Calculated properties

SrAl2Te4 in Cccm, Se_Te (site 2 of 2), on 1 of 24 sublattice sites / HSE06 / a 6.717 Å / b 11.79 Å / c-axis lattice parameter 11.83 Å / average distance from the impurity site to the 2 nearest atoms 2.423 Å / atomic volume change ΔΩ/Ω0 -0.758 %
InGaSSe in P2/m, Mg substituting for In, 1 in 8 / PBEsol / a 4.419 Å / b 3.841 Å / c-axis lattice parameter 10.51 Å / average distance from the impurity site to the 4 nearest atoms 2.647 Å / atomic volume change ΔΩ/Ω0 -4.762 %
MgCu3Ga2 in P63/mmc, Cd_Mg, on 1 of 6 sublattice sites / r²SCAN / a 4.154 Å / c-axis lattice parameter 11.42 Å / average distance from the impurity site to the 14 nearest atoms 2.885 Å / atomic volume change ΔΩ/Ω0 0.543 %
wurtzite cadmium monosulfide in P63mc, Re_Cd, on 1 of 18 sublattice sites / r²SCAN / a 4.154 Å / c-axis lattice parameter 6.751 Å / average distance from the impurity site to the 4 nearest atoms 2.291 Å / atomic volume change ΔΩ/Ω0 -0.683 %
cobalt digermanide (CoGe2) in Fm-3m / r²SCAN / a 5.597 Å / calculated density 7.736 g/cm^3 / average nearest-neighbor distance 2.424 Å / mean Ge–neighbor distance (4 nearest neighbors) 2.424 Å [observed: CoGe2 (face-centered orthorhombic): density 7.5 g/cm³]
In7P5Sb2 in P1, Cd_In (site 1 of 7), on 1 of 14 sublattice sites / r²SCAN / a 4.255 Å / b 7.416 Å / c-axis lattice parameter 13.08 Å / average distance from the impurity site to the 4 nearest atoms 2.673 Å / atomic volume change ΔΩ/Ω0 -0.354 %
ordered Hg0.125Zn0.875Se in Pm / r²SCAN / a 7.022 Å / b 4.043 Å / c-axis lattice parameter 13.45 Å
Ba3ZrRu2O9 in P63/mmc, S_O (next to 2 Ru), on 1 of 18 sublattice sites / r²SCAN / a 5.850 Å / c-axis lattice parameter 14.44 Å / average distance from the impurity site to the 2 nearest atoms 2.281 Å / atomic volume change ΔΩ/Ω0 2.894 %
VMn2Al5 in I4/mmm, Re_Mn, on 1 of 8 sublattice sites / PBEsol / a 3.823 Å / c-axis lattice parameter 15.07 Å / average distance from the impurity site to the 12 nearest atoms 2.649 Å / atomic volume change ΔΩ/Ω0 1.257 %
stannite Cu2HgSiTe4, Pb_Hg, on 1 of 4 sublattice sites / r²SCAN / a 6.235 Å / c-axis lattice parameter 11.76 Å / average distance from the impurity site to the 4 nearest atoms 3.065 Å / atomic volume change ΔΩ/Ω0 2.007 %
TaTiMo2Al12 in Fmmm / r²SCAN / a 7.597 Å / b 7.610 Å / c-axis lattice parameter 16.81 Å
CaTlI3 in P21/m / r2SCAN+rVV10 / a 9.198 Å / b 4.588 Å / c-axis lattice parameter 9.749 Å / calculated density 5.078 g/cm^3 / average nearest-neighbor distance 3.147 Å / ∠(a, c) of the conventional cell 96.39 degrees
Ba4Ca5 in I4/mmm, Y_Ba, on 1 of 12 sublattice sites / r²SCAN / a 12.24 Å / c-axis lattice parameter 6.160 Å / average distance from the impurity site to the 12 nearest atoms 4.118 Å / atomic volume change ΔΩ/Ω0 -3.299 %
Sc6PTe3Se2 in C2/m, Mo substituting for Sc (site 2 of 2), 1 in 18 / r²SCAN / a 6.885 Å / b 11.91 Å / c-axis lattice parameter 6.948 Å / atomic volume change ΔΩ/Ω0 -0.824 %
CaMg11Pd in C2/m / r²SCAN / a 5.747 Å / b 14.40 Å / c-axis lattice parameter 7.650 Å / ∠(a, c) of the conventional cell 110.8 degrees
alpha-neptunium / r²SCAN / a 6.584 Å / b 4.631 Å / c-axis lattice parameter 4.768 Å / calculated density 21.66 g/cm^3 / average nearest-neighbor distance 2.448 Å / minimum nearest-neighbour distance 2.448 Å [observed: a = 6.663, b = 4.723, c = 4.887 Å (diffraction, on the paper's own axes), density 20.2 g/cm³ (298 K)]